{"formula": "NbTi3C2N2", "sg": "R3m, #160", "case": "S(C) (next to 6 Ti), 1 out of 8", "xc": "DFT-r2SCAN", "lattice parameter a [Å]": 3.088, "cell parameter along the c axis [Å]": 30.27, "average distance from the impurity site to the 6 nearest atoms [Å]": 2.341, "per-atom volume change ΔV/V0 [%]": 2.889}
{"formula": "TbTl3", "sg": "Pm-3m", "xc": "DFT-PBEsol", "remark": "not the ground state", "lattice parameter a [Å]": 4.683, "experiment": "a = 4.682 Å (diffraction)"}
{"formula": "Ni6Fe", "sg": "R-3, #148", "xc": "DFT-r2SCAN", "lattice parameter a [Å]": 6.542, "cell parameter along the c axis [Å]": 6.064, "D_calc [g/cc]": 9.043, "average nearest-neighbor distance [Å]": 2.453, "minimum distance between any two atoms [Å]": 2.450}
{"formula": "Pt4MgCa2Si3", "sg": "P-4m2, #115", "case": "In(Si) (4-fold site), 1 out of 12", "xc": "DFT-r2SCAN", "lattice parameter a [Å]": 4.189, "cell parameter along the c axis [Å]": 10.40, "average distance from the impurity site to the 4 nearest atoms [Å]": 2.819, "per-atom volume change ΔV/V0 [%]": 1.577}
{"formula": "CdI2-type NiO2", "case": "P(Ni), 1 out of 9", "xc": "r²SCAN+D3(BJ)", "lattice parameter a [Å]": 2.761, "cell parameter along the c axis [Å]": 4.393, "average distance from the impurity site to the 6 nearest atoms [Å]": 1.719, "per-atom volume change ΔV/V0 [%]": -0.916}
{"formula": "AlGa3AsSb3", "sg": "Cm", "xc": "DFT-r2SCAN", "lattice parameter a [Å]": 7.369, "b-axis length [Å]": 4.256, "cell parameter along the c axis [Å]": 14.04, "D_calc [g/cc]": 5.100, "average nearest-neighbor distance [Å]": 2.583, "mean bond length at the Al site for 4-fold coordination [Å]": 2.645}
{"formula": "Ni13Fe3", "sg": "P-6m2, #187", "case": "Co(Ni) (next to 12 Ni), 1 out of 39", "xc": "DFT-PBEsol", "lattice parameter a [Å]": 4.927, "cell parameter along the c axis [Å]": 8.030, "average distance from the impurity site to the 12 nearest atoms [Å]": 2.455, "per-atom volume change ΔV/V0 [%]": 0.045}
{"formula": "SnCaO3", "sg": "R-3, #148", "case": "Pt(Ca), 1 out of 6", "xc": "DFT-r2SCAN", "lattice parameter a [Å]": 5.486, "cell parameter along the c axis [Å]": 15.28, "average distance from the impurity site to the 6 nearest atoms [Å]": 2.326, "per-atom volume change ΔV/V0 [%]": -0.716}
{"formula": "HfGe2Si3N8", "sg": "C2/m, #12", "xc": "DFT-r2SCAN", "lattice parameter a [Å]": 10.01, "b-axis length [Å]": 5.747, "cell parameter along the c axis [Å]": 5.782}
{"formula": "Sc3PTe", "sg": "P21/m, #11", "case": "Br(Te), 1 out of 6", "xc": "DFT-r2SCAN", "lattice parameter a [Å]": 6.437, "b-axis length [Å]": 3.902, "cell parameter along the c axis [Å]": 8.675, "average distance from the impurity site to the 8 nearest atoms [Å]": 3.091, "per-atom volume change ΔV/V0 [%]": -0.465}
{"formula": "Hg2CdSe2Te", "sg": "Cm, #8", "case": "S(Te), 1 out of 6", "xc": "DFT-r2SCAN", "lattice parameter a [Å]": 7.664, "b-axis length [Å]": 13.27, "cell parameter along the c axis [Å]": 7.263, "average distance from the impurity site to the 4 nearest atoms [Å]": 2.601, "per-atom volume change ΔV/V0 [%]": -1.693}
{"formula": "DyCoIn5", "sg": "P4/mmm", "case": "Sn substituting for In (12-fold site), 1 in 20", "xc": "DFT-PBEsol", "lattice parameter a [Å]": 4.511, "cell parameter along the c axis [Å]": 7.391, "average distance from the impurity site to the 12 nearest atoms [Å]": 3.202, "per-atom volume change ΔV/V0 [%]": 0.282}
{"formula": "CoMn2B2", "sg": "Cmmm, #65", "case": "Pd(Co), 1 out of 6", "xc": "DFT-r2SCAN", "lattice parameter a [Å]": 2.945, "b-axis length [Å]": 10.65, "cell parameter along the c axis [Å]": 2.994, "average distance from the impurity site to the 2 nearest atoms [Å]": 2.211, "per-atom volume change ΔV/V0 [%]": 2.312}
{"formula": "Zn3Co2Sc3", "sg": "P31m, #157", "case": "Al(Zn), 1 out of 9", "xc": "DFT-r2SCAN", "lattice parameter a [Å]": 6.706, "cell parameter along the c axis [Å]": 3.344, "average distance from the impurity site to the 10 nearest atoms [Å]": 2.830, "per-atom volume change ΔV/V0 [%]": 0.494}
{"formula": "Ni2FeNb", "sg": "I4/mmm, #139", "case": "Ta(Nb), 1 out of 9", "xc": "DFT-r2SCAN", "lattice parameter a [Å]": 3.650, "cell parameter along the c axis [Å]": 7.461, "average distance from the impurity site to the 12 nearest atoms [Å]": 2.597, "per-atom volume change ΔV/V0 [%]": -0.062}
{"formula": "Hf2NiGeSi", "case": "(010) film, about 8 Å thick (on the ordered crystal's own axes)", "xc": "DFT-PBEsol", "lattice parameter a [Å]": 9.461, "b-axis length [Å]": 9.679, "average nearest-neighbor distance [Å]": 2.461, "height difference Δz between the highest and lowest atoms [Å]": 6.099}